Calculated properties

HSE gives LiCa2AgCl6 in R3 (+2% biaxial strain in the (0001) plane) a cell length a of 6.959 Å, a c of 18.26 Å, a theoretical density of 2.652 g/cm3, a mean nearest-neighbor separation of 2.623 Å, a shortest bond length from Cl to its first coordination sphere of 2.537 Å and a first-shell Cl bond distance (max.) of 3.104 Å.

r²SCAN predicts that Sn3Si3C4Ge2 in No. 8 (-0.8% equibiaxial strain in (001)) has a cell length a of 6.139 Å, a unit-cell edge length b of 10.62 Å, a c of 6.322 Å, a theoretical density of 5.380 g/cm3, a mean nearest-neighbor separation of 2.051 Å and a shortest bond length from C to its first coordination sphere of 1.825 Å.

GGA-PBEsol predicts that Ba5YC6 in C2/m (+0.75% uniaxial strain along [010]) has a cell length a of 6.727 Å, a unit-cell edge length b of 12.17 Å, a c of 7.016 Å, a theoretical density of 5.240 g/cm3, a mean nearest-neighbor separation of 2.582 Å and a shortest bond length from C to its first coordination sphere of 2.353 Å.

r²SCAN gives Pd5Ti3 in No. 123 (pressurized to 10 GPa) a cell length a of 3.219 Å, a c of 11.27 Å, a theoretical density of 9.607 g/cm3, a mean nearest-neighbor separation of 2.621 Å, a shortest bond length from Ti to its first coordination sphere of 2.572 Å and a first-shell Ti bond distance (max.) of 3.219 Å. Measurements on Pd5Ti3 (tetragonal tP8, P4/mmm) at ambient pressure find a = 3.263, c = 11.436 Å.

GGA-PBEsol predicts that Ni7Si in Fm-3m (+2.4% uniaxial strain along [111]) has a cell length a of 6.954 Å, a theoretical density of 8.676 g/cm3, a mean nearest-neighbor separation of 2.434 Å, a shortest bond length from Ni to its first coordination sphere of 2.434 Å, a first-shell Ni bond distance (max.) of 2.483 Å and a mean lateral strain ε_lat of -0.566 %.

GGA-PBEsol gives InAuSSe in No. 99 a cell length a of 3.779 Å, a c of 11.56 Å, a theoretical density of 8.507 g/cm3 and a mean nearest-neighbor separation of 2.667 Å.

HSE predicts that CrRbS2O8 in No. 147 has a cell length a of 4.827 Å, a c of 8.511 Å, a theoretical density of 3.187 g/cm3, a mean nearest-neighbor separation of 1.631 Å, a shortest bond length from S to its first coordination sphere of 1.439 Å and a first-shell S bond distance (max.) of 1.472 Å. Experimentally, it has a = 4.785, c = 8.368 Å (298 K, neutron powder diffraction).

r²SCAN gives Sc3AsSeS in No. 44 (-1% equibiaxial strain in (001)) a cell length a of 3.767 Å, a unit-cell edge length b of 5.327 Å, a c of 11.53 Å, a theoretical density of 4.606 g/cm3, a mean nearest-neighbor separation of 2.636 Å and a shortest bond length from Sc to its first coordination sphere of 2.607 Å.